According to DFT (PBEsol), inverse trirutile WV2O6 has a density of states within about 0.4 eV of the Fermi level of 0.564 states/eV per atom, a spin polarisation near the Fermi level of 46.16 % and a largest spin moment on one atom of 1.286 μB. Measurements on it find an ordered moment of 0.9 μB (for V, neutron powder diffraction).